Calculated properties

When alpha-Bi₂Pd(010) (6.4 Å thin film) is calculated with r2SCAN (remark: doubtful: it includes the strain energy of another functional's geometry), the surface energy is 0.6 J/m².

As measured, ZrO2 (P21/c) has a = 5.147, b = 5.205, c = 5.319 Å (powder XRD, on the paper's own axes) and a density of 5.826 g/cm³ (baddeleyite). When monoclinic ZrO2 (P21/c) is calculated with PBEsol, the length of lattice vector a is 5.131 Å, the b-axis length is 5.215 Å, the c-axis length is 5.297 Å, the D_calc is 5.856 g/cc, the mean distance to the closest neighbouring atom is 2.084 Å and the conventional unit-cell parameter β is 99.59 degrees.

We ran r2SCAN on a neutral Ga-on-P antisite (next to 4 Ga) in InGa2P3 (P63mc) (36-atom cell) (remark: doubtful) and found that its total spin moment per cell is 0.251 μB and its largest single-site spin moment (m_max) is 0.020 μB.

We ran PBEsol on KLaTi₂O₆ (I4̄2m, tetragonal) and found that its cell volume per atom is 12 Å³/atom.

Experiment gives Ni3Si (Pm-3m) a formation enthalpy of -35.5 kcal/mol (β', cubic). When L12 trinickel silicide is calculated with RPBE (remark: doubtful: it includes the strain energy of another functional's geometry), the formation enthalpy is -0.4 eV per atom.

When an Au_Ru center (next to 2 Pt, 4 Rh and 6 Ru) in Ru₂RhPt (Pmm2, orthorhombic) (doped with 25% gold) is calculated with PBE, the electronic DOS in a window of about ±0.4 eV centered on the Fermi energy is 1.402 states/eV per atom.

When a (010) slab of aluminum monoxycarbide (Al₂CO) (Ima2, orthorhombic) (7.8 Å thin film) is calculated with PBEsol+D3(BJ), the ionization potential (IP) is 4.2 eV.

When SnCO₄(100) (I4̄, tetragonal) (9.7 Å thin film) is calculated with HSE06@PBE, the E_vac − E_CBM is 6.0 eV.

When PdFe₃(110) (Fm3̄m, cubic) (6.2 Å thin film) is calculated with PBEsol, the mean distance to the closest neighbouring atom is 2.487 Å, the height difference between the highest and lowest nuclei in the film is 4.165 Å and the shortest interatomic contact is 2.450 Å.

When the (001) surface of rock-salt CaSe (Fm-3m) (5.9 Å film) is calculated with PBEsol, the mean distance to the closest neighbouring atom is 2.888 Å, the height difference between the highest and lowest nuclei in the film is 3.080 Å and the shortest interatomic contact is 2.888 Å.

When WMo(100) (Cmmm, orthorhombic) (6.3 Å thin film) is calculated with PBE, the electronic DOS in a window of about ±0.2 eV centered on the Fermi energy is 1.236 states/eV per atom.

When an As_O center in a sheet of magnesium titanate (MgTiO₃) (site fraction 1/18) is calculated with PBEsol (remark: doubtful), the E_vac − E_CBM is 3.2 eV.

When undoped Li3Sb (α, Na3As type, P63/mmc) is measured, the band gap is 1.0 eV (thermal gap, approximate). We ran HSE06@PBE on an Oᵢ× center in α-lithium antimonide (supercell size: 24 atoms) and found that its theoretical widest gap in the density of states around EF is 0.938 eV and its theoretical ε(lowest unoccupied) − ε(highest occupied) is 0.938 eV.

We ran PET-OMat-S (machine-learned potential) on a Pd_In× center in Pd₂InSb (P4/mmm, tetragonal) (32-atom simulation cell, with respect to the elemental phases) and found that its energy of formation is -0.2 eV.

We ran PBE on HfTaC₂(112̄0) (R3̄m, rhombohedral) (6.4 Å thin film) (remark: doubtful: it includes the strain energy of another functional's geometry) and found that its surface energy is 3.6 J/m².

When InGaNAs(112̄0) (P3m1, trigonal) (7.5 Å thin film) is calculated with PET-OMat-S (machine-learned potential), the surface energy is 0.4 J/m².

We ran PET-OMAD-S+D3(BJ) (machine-learned potential) on Sn4S7Se (P3m1) and found that its cell volume per atom is 21 Å³/atom.

When a Sn_Bi center in ZrCoBi (F4̄3m, cubic) (site fraction 1/8) is calculated with LAK, the theoretical widest gap in the density of states around EF is 1.169 eV and the theoretical ε(lowest unoccupied) − ε(highest occupied) is 0.000 eV.

We ran rev-vdW-DF2 on an ultrathin sheet of WMoSe₄ (C2/m, monoclinic) (2 monolayers) (remark: doubtful) and found that its electron effective mass m* is 1.04 mₑ.

When an ultrathin sheet of InAlS₃ (Cm, monoclinic) (layer number N = 1) is calculated with PBE+D3(BJ), the theoretical Eg (direct) is 2.066 eV.

We ran PBEsol on TaNbW₂O₈(010) (Cmm2, orthorhombic) (10.5 Å thin film) and found that its mean distance to the closest neighbouring atom is 1.957 Å, its height difference between the highest and lowest nuclei in the film is 9.749 Å and its shortest interatomic contact is 1.869 Å.

When a (101̄0) slab of magnesium silicon phosphide (MgSiP₂) (R3̄m, rhombohedral) (4.1 Å thin film) is calculated with PBE, the mean distance to the closest neighbouring atom is 2.396 Å, the height difference between the highest and lowest nuclei in the film is 4.426 Å and the shortest interatomic contact is 2.256 Å.

When Ni2CuSn (Fm-3m) is measured, the volume is 13.05 Å³/atom (diffraction). We ran MACE-MPA-0 (machine-learned potential) on Ni₂CuSn (Ama2, orthorhombic) and found that its cell volume per atom is 13 Å³/atom.

We ran SevenNet-0 (machine-learned potential) on Pb2Sn4Se3Te3 (P2/m) and found that its bulk modulus B0 is 38 GPa.